DFT results

crystal; symmetry; system; method; remark; result; expt.
In7P3As3Sb; Imm2; -; MACE-MPA-0 (machine-learned potential); -; "G_H 22.12 GPa; Young's modulus (Voigt–Reuss–Hill average) 58.67 GPa; VRH Poisson's ratio 0.326; Vickers hardness predicted by an empirical model 3.340 GPa; polycrystalline longitudinal elastic wave velocity v_l 4.117 km/s; speed of sound (shear waves, polycrystal) 2.091 km/s"; -
Mn8C; Fm-3m; -; PBEsol; doubtful; minimum optical phonon frequency ω_min at the Γ point (imaginary modes negative) 105.9 cm-1; -
Sc3GaO; Pm-3m; -; r2SCAN; -; DOS within ~0.2 eV of E_F 0.590 states/eV per atom; -
CrN; I4/mmm; -; LDA; -; "DOS within ~0.4 eV of E_F 0.908 states/eV per atom; maximum local spin moment 1.971 μ_B"; CrN (orthorhombic antiferromagnetic, Pnma): ordered moment 2.36 μB (for Cr, neutron diffraction)
Li2RaGeSe4; I-42m; -; PET-MAD-S 1.6 (machine-learned potential); -; "G_H 15.51 GPa; Young's modulus (Voigt–Reuss–Hill average) 41.19 GPa; C11 57.59 GPa; C12 30.81 GPa; C13 32.44 GPa; C33 52.93 GPa"; -
ordered In0.25Ga0.75Sb0.75As0.25; R3m; [11-20] axis strained uniaxially by -3%; PBEsol; -; "E(ε) − E(0) 6.799 meV/atom; uniaxial stress (tension positive) -2.558 GPa"; -
Ag3TeSe3Br; R3m; -; PET-OMat-S (machine-learned potential); -; K_0 30 GPa; -
Ni3Au; P6_3/mmc; -; LDA; -; magnetic moment 0.39 μB/atom; Ni0.75Au0.25 (alloy, Fm-3m): saturation moment per atom 0.32 μB (quenched solid solution, from saturation magnetisation extrapolated to 0 K)
NdS3; Cmcm; at 1 GPa; rev-vdW-DF2; -; "maximum first-shell Nd–neighbour separation r_max 2.945 Å; volume change -1.807 %"; -
Nb2Ni; Cmmm; Cmmm ordering; r2SCAN; -; calculated E_g 0.00 eV; -
cubic CaSiO3 perovskite; Pm-3m; -; AFQMC; -; cohesion energy 6.094 eV/atom; -
CSe2; P4_2/mnm; at 3 gigapascals; SOGGA; doubtful; hole effective mass m_h* harmonically averaged over directions 0.553 m₀; -
ScSb5Te9; P3m1; -; HSEsol; -; calculated E_g 0.53 eV; -
Co2IrNi; P4/mmm; -; PBEsol; -; "DOS within ~0.2 eV of E_F 1.275 states/eV per atom; ⟨v_F⟩ 2.895 10⁵ m/s; near-E_F spin polarization -11.24 %; G_H 130.0 GPa; Young's modulus (Voigt–Reuss–Hill average) 330.9 GPa; C11 366.2 GPa"; -
LiBa2AgP2; P-6m2; -; SevenNet-0 (machine-learned potential); -; "G_H 19.86 GPa; Young's modulus (Voigt–Reuss–Hill average) 52.30 GPa; C11 85.43 GPa; C12 38.44 GPa; C13 32.16 GPa; C33 60.76 GPa"; -
güggenite (MgCu2O3); -; [001], [010] shear strain component = +2.25%; LDA; -; "DOS within ~0.4 eV of E_F 0.385 states/eV per atom; E(ε) − E(0) 0.676 meV/atom; σ_shear 1.011 GPa"; -
TaW3Se5Te3; P3m1; -; rVV10; -; atomic volume 23.7 Å³ per atom; -
CoPd4Ni2Cu; P4mm; -; HSE06; doubtful: the cell isn't fully relaxed; calculated E_g 0.00 eV; -
ordered CdSe0.5Te0.5; Pmmn; -; HSE06; -; calculated E_g 0.00 eV; -
ScAl2Ga6; P6/mmm; -; vdW-DF3-opt2; -; DOS within ~0.2 eV of E_F 0.467 states/eV per atom; -
Cu5Zn2Ga; I4/mmm; -; MACE-MPA-0 (machine-learned potential); without LO-TO splitting; highest phonon wavenumber at q = 0 (without LO–TO splitting) 205 cm-1; -
ordered Al0.5Ga0.5SbO4; Cm; -; HSE06; -; calculated E_g 3.63 eV; -
8H-ZnS; -; +2.4% isotropic strain within the (11-20) plane; PBEsol; -; "hole effective mass m_h* harmonically averaged over directions 0.400 m₀; E(ε) − E(0) 9.058 meV/atom; mean in-plane stress (negative in compression) 3.276 GPa"; unstrained ZnS (wurtzite, P63mc): hole mass 0.6 m_e
C4H6N2Te3; P2_1/c; -; mBEEF; doubtful: it includes the strain energy of another functional's geometry; E_f 0.18 eV/atom; -